orthorhombic W3Zr2Nb3 in Immm, #71; PET-MAD-S 1.6 (machine-learned potential); cell volume per atom 18.3 A^3/atom
tetragonal MnRbSb in P4/nmm, #129; r²SCAN+rVV10; net spin moment 0.00 μB per atom
tetragonal Ta4BC in P4/mbm, #127; HSE; calculated VBM–CBM gap 0.00 eV
monoclinic Pd2RhIr5Zr8 in Cm, #8, same cell size and shape as Zr8Ir5RhCo2; HISS; calculated VBM–CBM gap 0.00 eV
C7H5As in Pc; HSE06+D3; calculated lowest direct bandgap 3.703 eV; arithmetic mean of the Voigt and Reuss shear moduli 2.66 GPa; Young's modulus (Voigt–Reuss–Hill average) 7.03 GPa; ν (Hill average) 0.324
triclinic C7H9NO2S in P1, #1, pressure: 2 GPa; r²SCAN+D3(BJ); cell volume per atom 8.5 A^3/atom; vs measured: C7H9NO2S (P1) at ambient pressure: volume 10.14 Å³/atom (295 K, diffraction)
rhombohedral AsGaCl6 in R-3, #148; HSE; calculated VBM–CBM gap 2.83 eV
Ni3S4 in Fd-3m; LAK; DOS near E_F (about ±0.4 eV) 0.571 states/eV per atom
cubic AsTe in Fm-3m, #225, uniaxial strain ∥ [001]: +1%, transverse dimensions constant; HISS+SOC; DOS near E_F (about ±0.2 eV) 0.451 states/eV per atom; average v_F 16.29 10⁵ m/s; energy difference ΔE with respect to the unstrained lattice 1.140 meV per atom; stress along the uniaxial loading direction (positive for tension) 1.572 GPa
trigonal WInLaO6 in P312, #149; DFT-LDA (remark: doubtful: it includes the strain energy of another functional's geometry); formation energy from the elements -2.69 eV/atom
orthorhombic SeO3 in Cmcm, #63, pressure: 1 GPa; r²SCAN; electron effective mass m* 0.66 m_e
orthorhombic AlCuNi2 in Pmmn, #59; PET-OMat-S (machine-learned potential); minimum optical phonon frequency ω_min at the Γ point (imaginary modes negative) 102.8 1/cm
trigonal Ge3SeTe2 in P3m1, #156; BLYP (remark: doubtful: it relaxed to a cell whose proportions differ from the given one's by over 8%); formation energy from the elements -0.17 eV/atom
Co2WSi3 in P-4m2, -0.8% biaxial strain in the (001) plane; PET-OMat-S (machine-learned potential); energy difference ΔE with respect to the unstrained lattice 1.595 meV per atom; avg. in-plane stress (+ = tension) -2.348 GPa
rhombohedral AgSr2O2Br in R-3m, #166; r²SCAN; electron effective mass m* 0.61 m_e
monoclinic Ag2NaRbSe2 in C2/m, #12; GGA-PBEsol; S-wave velocity of the polycrystalline material 1.197 km/s; elastic Debye temperature θ_D 123.8 K
trigonal AgNiB2Cl8 in P-3m1, #164; r²SCAN; cell volume per atom 22.0 A^3/atom
orthorhombic In3Zr2Hf3 in Immm, #71; MACE-MPA-0 (machine-learned potential); arithmetic mean of the Voigt and Reuss shear moduli 48.97 GPa; Young's modulus (Voigt–Reuss–Hill average) 128.0 GPa; ν (Hill average) 0.307; polycrystalline longitudinal sound velocity 4.181 km/s; S-wave velocity of the polycrystalline material 2.208 km/s; elastic Debye temperature θ_D 262.5 K
AsP3 in R3m, -2.25% biaxial strain in the (0001) plane, other dimensions held; r²SCAN+D3(BJ); average nearest-neighbor distance 2.291 Å; shortest bond length from P to its first coordination sphere 2.252 Å; d_max from P to its first coordination shell 2.329 Å
tetragonal FeY2O4 in I4/mmm, #139; GGA-PBEsol; cell volume per atom 11.6 A^3/atom
Cs2RuCl5Br in I4mm, +1.5% uniaxial strain along [100]; r²SCAN; cell volume per atom 31.2 A^3/atom
rhombohedral SnSc2ZnO6 in R3, #146; GGA-PBEsol; electron effective mass m* 0.44 m_e
Ti8Co4SnSb3 in Cm; PET-OMat-S (machine-learned potential); formation energy from the elements -0.37 eV/atom
rhombohedral V2Ba3O8 in R-3m, #166, +2% biaxial strain parallel to (0001), zero out-of-plane strain; HSE (remark: doubtful: two programs disagree under PBEsol); energy difference ΔE with respect to the unstrained lattice 5.324 meV per atom
hexagonal MnCsBr3 in P63/mmc, #194, (0001) biaxial strain, ε = -2%; PBEsol+U (remark: not the ground state); electron effective mass m* 1.32 m_e
monoclinic SnGe2SSe5 in Cm, #8, +2.4% biaxial strain parallel to (001), zero out-of-plane strain; AK13; calculated VBM–CBM gap 1.07 eV
cubic IrUSb in F-43m, #216; BEEF-vdW; bulk modulus 118 GPa
monoclinic CdZnSr4O6 in C2/m, #12; HSE; shortest bond length from Zn to its first coordination sphere 1.905 Å; d_max from Zn to its first coordination shell 2.149 Å
orthorhombic C4H3F2N in Pbca, #61, pressure: 1 GPa; r²SCAN+D3(BJ); harmonic mean of the directional hole effective masses 2.320 m_e
tetragonal GaNi9Sc2 in P4/mmm, #123, (001) biaxial strain, ε = -2.4%; GGA-PBEsol; strain component in the direction normal to (001) 3.026 %
SbO2IF8 in P21/c, at 6 GPa; r²SCAN+D3(BJ); d_max from F to its first coordination shell 1.869 Å; volume change -16.34 %
PdCd2 in C2/m; MACE-MPA-0 (machine-learned potential); formation energy from the elements -0.28 eV/atom